First-principles data

MgTiCuIn (P4mm) was studied in PET-OMat-S (machine-learned potential), where its volume equals 17.9 A^3/atom.

Within r²SCAN+D3(BJ), MgTe (R-3m) (biaxial ε_∥ = -0.5%, (0001) plane) is found to have a volume of 32.6 A^3/atom. As measured, unstrained MgTe (P63mc) has a volume of 33.00 Å³/atom (diffraction).

Mg3AgCu2 (P4/mmm) was studied in PET-OMAD-S (machine-learned potential), where its volume equals 15.9 A^3/atom.

Within r²SCAN+SOC, ZrZnAl2 (P4/mmm) is found to have a volume of 16.7 A^3/atom.

LaPdP (F-43m) was studied in DFT-PBEsol, where its volume equals 22.2 A^3/atom.

Co2Ni3Cu (P4/mmm) was studied in PET-OMat-S (machine-learned potential), where its volume equals 10.9 A^3/atom.

Si3Ge2Sn (I-4m2) (-2.4% uniaxial strain along [001]) was studied in GFN1-xTB (tight binding), where its volume equals 23.9 A^3/atom.

Within PBEsol+D3(BJ), Li2SrPbBi2 (P-3m1) is found to have a volume of 25.5 A^3/atom.

Within rigid-ion Morse (force field), ordered Mg0.5Zn0.5O (C2/m) (-3% uniaxial deformation along [010]) is found to have a volume of 9.1 A^3/atom.

Within MACE-MPA-0 (machine-learned potential), Cs3PS3 (R3m) (-0.75% uniaxial deformation along [1-100]) is found to have a volume of 35.8 A^3/atom.

Mn3CdTe4 (P-43m) was studied in DFT-PBEsol (remark: not the ground state), where its volume equals 31.4 A^3/atom.

CaTaVO6 (Cm) was studied in vdW-DF2, where its volume equals 13.9 A^3/atom.

Within DFT-PBEsol, CsRb3K2Tl2Te4 (Pm) is found to have a volume of 45.0 A^3/atom.

Within DFT-r2SCAN, Cs2LaBiS4 (P2/m) is found to have a volume of 31.8 A^3/atom.

HgSnAs2 (I-42d) was studied in PET-OMAD-S (machine-learned potential), where its volume equals 28.1 A^3/atom.

Within DFT-PBEsol, SrScPt2Ga4 (Amm2) is found to have a volume of 18.2 A^3/atom.

PbZn4SeTe4 (I4/mmm) was studied in rev-vdW-DF2, where its volume equals 25.7 A^3/atom.

Sr2CuO2Br (R-3m) was studied in DFT (LDA), where its volume equals 20.8 A^3/atom. Measurements on Sr2CuO2Br (R-3m) find a volume of 22.21 Å³/atom (diffraction).

Within DFT (LDA), W5MoN6 (P3m1) is found to have a volume of 11.4 A^3/atom.

Within optB88-vdW, HfZrCl4 (Pm) is found to have a volume of 21.2 A^3/atom.

CdS (R3m) was studied in PET-OMat-S+D3(BJ) (machine-learned potential), where its volume equals 25.2 A^3/atom. In the lab, CdS (F-43m) shows a volume of 24.81 Å³/atom (diffraction).

ordered Ba0.5Ca2.5SiO (Imm2) was studied in DFT-r2SCAN, where its volume equals 22.7 A^3/atom.

Within DFT-PBEsol, Ti3MgC (Pm-3m) is found to have a volume of 15.0 A^3/atom.

ordered Cd0.4Zn0.6S0.2Se0.8 (Cm) was studied in MACE-MPA-0 (machine-learned potential), where its volume equals 25.4 A^3/atom.